First-principles data

ZrV2O6H2 (P-3m1, trigonal) | HSE03 | calculated minimum direct band gap 4.104 eV
AlSb (F-43m), (110) surface, 4.4 Å film | GGA-PBE | conduction band minimum below the vacuum level 3.70 eV; vs experiment: electron affinity = 3.65 eV (single crystal, (110) face, photoelectric threshold minus gap)
cubic V3Si, Sb on the Si site, 1 in 8 | GGA-PBEsol | substitution energy E_sub 1.12 eV
PbFCl-type BaHCl, (100)-oriented surface, 11.1 Å film | HSE06 hybrid DFT | VBM depth below vacuum 5.50 eV
ilmenite-type ZnSnO3, (0001)-oriented surface, 9.4 Å film | GGA-PBEsol | nearest-neighbor distance averaged over all atoms 1.975 Å | distance between the top and bottom atomic planes of the slab 7.257 Å | minimum distance between any two atoms 1.886 Å
Sn2GeSeTe2 (P3m1) | PET-OMAD-S (machine-learned potential) | V/N 27.8 Å³/atom
BiSbSTe2, As on the Te site (next to 3 Sb) in a sheet, 25% As | SCAN | calculated largest gap near EF 0.795 eV | calculated highest occupied to lowest unoccupied eigenvalue gap 0.000 eV
HfVNiSi2 (I-4m2, tetragonal), (100)-oriented surface, 5.6 Å film | GGA-PBEsol | nearest-neighbor distance averaged over all atoms 2.404 Å | distance between the top and bottom atomic planes of the slab 4.274 Å | minimum distance between any two atoms 2.254 Å
InAlN2 (P3m1), Mg substituting for Al, 1 in 9 | rSCAN | calculated largest gap near EF 1.504 eV | calculated highest occupied to lowest unoccupied eigenvalue gap 0.000 eV; vs experiment: Al0.5In0.5N (alloy, wurtzite, P63mc): optical gap = 2.56 eV (film, sputtered on sapphire, degenerate n-type 10^20-10^21 cm-3, Burstein-Moss shifted)
HfTi2Si3C6 (P31m), neutral Si vacancy, 36-atom cell, from the pure elements | PET-OMat-S (machine-learned potential) | defect formation enthalpy ΔHf 6.76 eV
zinc-blende AlAs (F-43m) | HSE06+D3(BJ) | calculated largest gap near EF 2.122 eV | calculated highest occupied to lowest unoccupied eigenvalue gap 2.122 eV; vs experiment: band gap = 2.16 eV
Ga2AlP3 (Imm2, orthorhombic), (100)-oriented surface, 3.9 Å film | GGA-PBEsol | nearest-neighbor distance averaged over all atoms 2.285 Å | distance between the top and bottom atomic planes of the slab 2.349 Å | minimum distance between any two atoms 2.280 Å
CoNiSi4 (P4/mmm, tetragonal) | GGA-PBEsol (remark: doubtful) | D(E) averaged from about 0.4 eV below to about 0.4 eV above EF 0.200 states/eV per atom
ordered Sn0.5Ge0.25Si0.25O2 (Cmmm, orthorhombic), Sb on the Sn site, 1 in 4 | r2SCAN meta-GGA | calculated largest gap near EF 1.498 eV | calculated highest occupied to lowest unoccupied eigenvalue gap 0.000 eV
ordered InAl0.5Ga0.5O3 (R3, rhombohedral), neutral O self-interstitial, 40-atom cell, from the pure elements | GGA-PBEsol | defect formation enthalpy ΔHf 2.11 eV
ordered Ga0.2Al0.8P (Imm2, orthorhombic), neutral Ga self-interstitial, 30-atom cell, from the pure elements | rSCAN (remark: doubtful: it includes the strain energy of another functional's geometry) | defect formation enthalpy ΔHf 4.07 eV
In3AlN4 (Pm), neutral Ar interstitial, 32-atom cell, from the pure elements | SevenNet-0+D3(BJ) (machine-learned potential) | defect formation enthalpy ΔHf 2.64 eV
ordered Ga0.5Al0.5P (P-4m2, tetragonal), (100)-oriented surface, 5.8 Å film | GGA-PBE | VBM depth below vacuum 5.57 eV
rh-In2O3, (0001)-oriented surface, 9.6 Å film | HSE06@PBE | conduction band minimum below the vacuum level 4.56 eV; vs experiment: In2O3 (Ia-3): electron affinity = 4.45 eV
In5P3As2 (R3m) | PET-OMat-S (machine-learned potential) | heat of formation -0.23 eV per atom
NbC (F-43m, cubic), (110)-oriented surface, 6.8 Å film | PW91 | calculated band gap 0.00 eV; vs experiment: bulk NbC (NaCl type, Fm-3m): band gap = 0 eV (a metal, no gap)
RuPtGeSi (P2_1, monoclinic), neutral Ru vacancy, 32-atom cell, from the pure elements | PET-MAD-S 1.6 (machine-learned potential) | defect formation enthalpy ΔHf 1.23 eV
Hf2TaNbC4 (C2/m) | PET-OMat-S (machine-learned potential) (remark: without LO-TO splitting) | maximum zone-center phonon frequency (no LO-TO splitting) 692 cm⁻¹
AuPt (P4/mmm, tetragonal), (110)-oriented surface, 9.9 Å film | GGA-PBEsol | nearest-neighbor distance averaged over all atoms 2.784 Å | distance between the top and bottom atomic planes of the slab 8.082 Å | minimum distance between any two atoms 2.745 Å
RhIrO4 (Cmmm, orthorhombic), (010)-oriented surface, 12.7 Å film | GGA-PBE | D(E) averaged from about 0.2 eV below to about 0.2 eV above EF 0.637 states/eV per atom
ordered AlP0.75Sb0.25 (P1, triclinic), Ge on the P site (site 2 of 3), 1 in 12 | PBE+D3(BJ) (remark: doubtful: it includes the strain energy of another functional's geometry) | substitution energy E_sub 1.88 eV
Ti2SnO6 (C222, orthorhombic) | DFT-LDA (remark: doubtful: it includes the strain energy of another functional's geometry) | heat of formation -2.61 eV per atom
BaSrCuO3 (Pmmn, orthorhombic), (100)-oriented surface, 7.4 Å film | r2SCAN meta-GGA | calculated band gap 0.00 eV
Ta2ReMoS8 (Cm, monoclinic) | r2SCAN+rVV10 (remark: doubtful: it includes the strain energy of another functional's geometry) | ΔE_mix vs. Pm TaMoS4 and Pm TaReS4 -10.14 meV atom⁻¹
ordered Ge0.75Si0.25 (P3m1, trigonal), As on the Si site (site 2 of 2), 1 in 8 | GGA-PBEsol | lattice constant a 3.978 Å | unit cell dimension c 13.03 Å | avg. dopant–NN distance (4 neighbors) 2.509 Å | atomic volume change ΔΩ/Ω0 0.720 %
MgO (Pm-3n, cubic), (001)-oriented surface, 3.8 Å film | r2SCAN meta-GGA | VBM depth below vacuum 3.91 eV; vs experiment: MgO (Fm-3m): ionisation energy = 6.7 eV (MIES)
anti-CdI2-type Ta2C, (10-10)-oriented surface, 10.7 Å film | DFT-LDA | D(E) averaged from about 0.2 eV below to about 0.2 eV above EF 0.646 states/eV per atom